First-principles data

Y3O2NS (space group No. 186); DFT-HSE06; calculated Eg: 3.40 eV
chalcopyrite cadmium silicon diarsenide; DFT-r2SCAN; calculated Eg: 1.09 eV [observed: band gap = 1.55 eV (chalcopyrite, at Γ)]
dimorphite (tetraarsenic trisulfide); DFT-HSE06; calculated Eg: 2.71 eV
LiTiOF3 (space group No. 7); r2SCANh; calculated Eg: 4.42 eV
Hf2Ta2O9 (space group No. 38); DFT-HSE06; calculated Eg: 4.26 eV
cubic ZnIn2S4 (space group Fd-3m); DFT-HSE06; calculated Eg: 2.39 eV [observed: band gap = 2.4 eV (spinel, 80 K, photoluminescence and resonant Raman)]
MnHg2In4Sn2 (space group No. 12); DFT-r2SCAN; calculated Eg: 0.00 eV
BaCu2SnTe2Se2 (space group No. 152); DFT-HSE06; calculated Eg: 1.18 eV
ScCuZnP2 (space group No. 156); DFT-HSE06; calculated Eg: 0.48 eV
sodium orthotantalate (Na3TaO4) (space group No. 15); DFT-HSE06; calculated Eg: 6.39 eV
Ti7O8N3 (space group No. 12); DFT-r2SCAN; calculated Eg: 0.00 eV
Lu2CrO6 (space group No. 134); DFT-r2SCAN; calculated Eg: 2.38 eV
Ca3SnTe4 (space group P4/mmm); DFT-HSE06; calculated Eg: 0.97 eV
La3Mg2N4 (space group No. 166); DFT-PBEsol; calculated Eg: 0.00 eV
AlN (space group R-3c); DFT-HSE06; calculated Eg: 3.10 eV [observed: AlN (phase not stated): band gap = 6.2 eV (298 K, second group's measurement, ±0.1 eV, optical absorption)]
AgCu2TaS4 (space group No. 111); r2SCAN+rVV10; calculated Eg: 1.97 eV
Sr3NiO4 (space group Cmcm); DFT-HSE06; calculated Eg: 3.85 eV
LiAlSi7As2 (space group No. 156); DFT-HSE06; calculated Eg: 0.44 eV
Gd2MgBe2Si2O10 (space group No. 14); DFT-HSE06; calculated Eg: 6.66 eV
CsW(O2)F5 (space group No. 5); DFT-HSE06; calculated Eg: 4.28 eV
Cu2SiS3 (space group Cmc21); DFT-HSE06; calculated Eg: 2.50 eV [observed: Cu2SiS3 (Cc): band gap = 2.56 eV (powder)]
MgCd7Te8 (space group F-43m); DD-RSH-CAM with spin-orbit coupling; calculated Eg: 1.90 eV
Sr2Ti2O5 (space group No. 123); r2SCAN+U; calculated Eg: 0.00 eV
cubic potassium metatantalate; DD-RSH-CAM with spin-orbit coupling; calculated Eg: 4.44 eV [observed: band gap = 3.5 eV (perovskite)]